kyanite (Al2SiO5)
functional: HSE
net magnetization: 0.0 μ_B/atom

Co2CuSe3 [#160]
functional: r2SCAN+rVV10
net magnetization: 0.0 μ_B/atom

Al2KSbO6 [#12]
functional: r2SCAN+rVV10
net magnetization: 0.0 μ_B/atom

AlLaSi2 [#187]
functional: r²SCAN
net magnetization: 0.0 μ_B/atom

PtCo2Sc [#166]
functional: r²SCAN
remark: the magnetic order is undecided
net magnetization: 0.0 μ_B/atom

Ba3WO6 [Fm-3m]
functional: r²SCAN
net magnetization: 0.0 μ_B/atom

MnFr4Cl6 [#167]
functional: r2SCAN+U+rVV10
remark: the magnetic order is undecided
net magnetization: 0.0 μ_B/atom

CuCoO5As [#12]
functional: r2SCAN+U+rVV10
net magnetization: 0.0 μ_B/atom

Zn2CaO3 [#36]
functional: r²SCAN
net magnetization: 0.0 μ_B/atom

Co2TaZr [#11]
functional: GGA-PBEsol
net magnetization: 0.0 μ_B/atom

AlZr6Ge [#187]
functional: r²SCAN
net magnetization: 0.0 μ_B/atom

Sn4CrTi2 [#57]
functional: r²SCAN
net magnetization: 0.0 μ_B/atom

Zn3FeO4 [Pm]
functional: r2SCAN+U
net magnetization: 0.0 μ_B/atom

MnNi4MgO7 [#12]
functional: HSE
remark: the magnetic order is undecided
net magnetization: 0.2 μ_B/atom

GeSeS [#81]
functional: r2SCAN+rVV10
net magnetization: 0.0 μ_B/atom

IrMnLa2N4 [#15]
functional: r²SCAN
remark: the magnetic order is undecided
net magnetization: 0.2 μ_B/atom

ScB3S6 [Pa-3]
functional: r2SCAN+rVV10
net magnetization: 0.0 μ_B/atom

AgCu3PO2 [#1]
functional: r2SCAN+rVV10
remark: the magnetic order is undecided
net magnetization: 0.0 μ_B/atom

MgC [P42/mnm]
functional: r2SCAN+rVV10
net magnetization: 0.0 μ_B/atom

Au2Mn2O5 [#166]
functional: r2SCAN+U
remark: the magnetic order is undecided
net magnetization: 0.6 μ_B/atom

Mn2PdGa [P4/nmm]
functional: r²SCAN
net magnetization: 0.0 μ_B/atom

Ni2HfO5 [P21/c]
functional: r2SCAN+U
remark: the magnetic order is undecided
net magnetization: 0.2 μ_B/atom

Zn2Y2Se5 [#115]
functional: r2SCAN+rVV10
net magnetization: 0.0 μ_B/atom

CoSe2 (cobalt diselenide) [#166]
functional: r2SCAN+rVV10
net magnetization: 0.0 μ_B/atom

Cu2BO6N [#5]
functional: r2SCAN+U
net magnetization: 0.0 μ_B/atom

NiGe3 [#4]
functional: r²SCAN
net magnetization: 0.0 μ_B/atom

TcSrO3 [#140]
functional: r²SCAN
net magnetization: 0.0 μ_B/atom

HfPdBi2Se6 [#123]
functional: r2SCAN+rVV10
net magnetization: 0.0 μ_B/atom

Ti5As2 [#12]
functional: r2SCAN+rVV10
remark: the magnetic order is undecided
net magnetization: 0.0 μ_B/atom

VI3 [P63/mcm]
functional: r2SCAN+U+rVV10
remark: the magnetic order is undecided
net magnetization: 0.0 μ_B/atom
measured: VI3 (R-3): saturation moment per atom = 0.3 μB (magnetization)

Co2Sc [#227]
functional: r²SCAN
net magnetization: 0.7 μ_B/atom

V2TiLiS4 [#164]
functional: r²SCAN
remark: the magnetic order is undecided
net magnetization: 0.1 μ_B/atom